Calculated properties

Crystal	Symmetry	System	measured	Functional	Remark	Result
CNNbTa	P6₃mc	-	-	LAK	-	density of states within about 0.2 eV of the Fermi level 0.275 states/eV per atom
AuPd	R3̄m	+1.5% biaxial strain in the (10-10) plane	-	PBEsol	-	volume 16.1 Å³ per atom
delta-MoN	P6₃mc	-	-	optB88-vdW	-	density of states within about 0.4 eV of the Fermi level 0.387 states/eV per atom
Bi₂Ge₂SeTe₄	Cm	-	-	MACE-MPA-0 (machine-learned potential)	-	volume 33.1 Å³ per atom
bcc Co	-	-	Co (Im-3m): ordered moment 1.7 μB (film, for Co)	LDA	-	density of states within about 0.2 eV of the Fermi level 1.496 states/eV per atom; mean Fermi velocity 3.146 10⁵ m/s; spin polarisation near the Fermi level -81.33 %; largest spin moment on one atom 1.744 μB; energy relative to the hcp structure 125.1 meV/atom
Ga2B3N3As2	Cm	-	-	PET-MAD-S 1.6 (machine-learned potential)	without LO-TO splitting	highest zone-center phonon 1005 cm⁻¹
BiSbSeTe₂	-	2D form, -1.5% uniaxial strain along a shortest lattice vector	-	PBE	-	ionization energy 5.02 eV
Se₆TiZr₂	P3̄m1	-	-	optB88-vdW	-	formation energy -1.31 eV per atom
C₂PtRb₂	P3̄m1	on the lattice of K2PtC2	-	PBE	doubtful	static dielectric constant 11.4
SiPH6F	-	sheet	-	TPSS	doubtful	ionization energy 7.15 eV
Ba4VRuO8	P4/mmm	-	-	PBE+U	-	lattice constant a 4.037 Å; lattice constant c 13.31 Å
N₃Ta₂V	P6̄2m	-	-	MACE-MPA-0 (machine-learned potential)	-	shear modulus (Hill average) 45.60 GPa; Young's modulus (Hill average) 131.8 GPa; elastic constant C11 434.4 GPa; elastic constant C12 418.4 GPa; elastic constant C13 315.3 GPa; elastic constant C33 669.5 GPa
CdCr2Te4	Fd-3m	-	-	HSEsol	-	largest spin moment on one atom 3.207 μB
Ge₂SeSn₂Te₃	Cm	+1.6% uniaxial strain along [001], other dimensions held	-	PBE	-	mean distance to the nearest neighbour 2.863 Å; shortest distance from Te to its first shell of neighbours 2.863 Å; longest distance from Te to its first shell of neighbours 3.426 Å
CoO₂Pt delafossite	-	+3% uniaxial strain along [0001]	-	PBE	-	mean Fermi velocity 5.220 10⁵ m/s
rock-salt SeSn	Fm3̄m	-0.75% uniaxial strain along [001]	unstrained SeSn (orthorhombic GeS type, Pnma): band gap 0.9 eV	PBEsol	-	calculated band gap 0.00 eV
TiNiSi-type GeMnNi	-	+1.2% uniaxial strain along [010]	-	PBE	-	magnetic moment 1.00 μB per atom
S₃TeZn₄	Cm	at 8 GPa	-	GLLB-SC	doubtful	hole mass (harmonic mean over directions) 0.377 m_e
BaK₂MgO₈P₂	P3̄m1	-1.5% biaxial strain in the (0001) plane, other dimensions held	-	HSE06@PBE	-	calculated band gap 7.52 eV
AgPb₃	Pm3̄m	-	-	PET-MAD-S 1.6 (machine-learned potential)	-	volume 28.0 Å³ per atom
CdS	P6₃mc	-	CdS (phase not stated): electron mass 0.204 m_e (300 K, zincblende and wurtzite not distinguished)	PBE	-	electron effective mass 0.13 electron masses
O₆Pb₂RuTi	I4/m	-	-	PBE	-	density 8.737 g/cm³; mean distance to the nearest neighbour 2.125 Å; lattice constant a 5.606 Å; lattice constant c 7.974 Å; mean distance from the Pb site to its 12 nearest neighbours 2.811 Å
TaMo3As4	P-6m2	-	-	SevenNet-l3i5 (machine-learned potential)	-	energy relative to the Pmm2 order 7.706 meV/atom
Ti2CN	R-3m	-1% biaxial strain in the (0001) plane	-	GFN1-xTB (tight binding)	-	energy relative to the unstrained cell 2.512 meV/atom; mean in-plane stress, positive in tension -4.680 GPa
CrHV	Cm	+4.5% biaxial strain in the (001) plane	-	PW91	-	density of states within about 0.2 eV of the Fermi level 0.640 states/eV per atom; mean Fermi velocity 2.960 10⁵ m/s
HfO₄Zr	I4₁/a	-	-	PBE	-	calculated band gap 4.32 eV
BrClLi₂	R3̄m	+1.5% shear strain between [1-100] and [0001]	-	LDA	-	calculated smallest direct gap 5.171 eV
HgPbSeTe	R3m	-	-	PET-OMat-S (machine-learned potential)	-	lowest optical phonon at the zone centre (negative if imaginary) 35.64 cm⁻¹
spinel CdCr₂S₄	Fd3̄m	-1% biaxial strain in the (001) plane	CdCr2S4 (Fd-3m): net moment 0.857 μB/atom (at 2 K, by SQUID magnetometry, on a single crystal)	PBEsol	-	magnetic moment 0.86 μB per atom
AsGa₂In₂P₃	R3m	+3% uniaxial strain along [0001]	-	r2SCAN	-	volume 24.0 Å³ per atom
B₃Ga₂InN₆	P3m1	-	-	WC	doubtful: it includes the strain energy of another functional's geometry	formation energy -0.25 eV per atom
Ge₂S₅SbSc	P3m1	-	-	LDA	-	hole mass (harmonic mean over directions) 0.407 m_e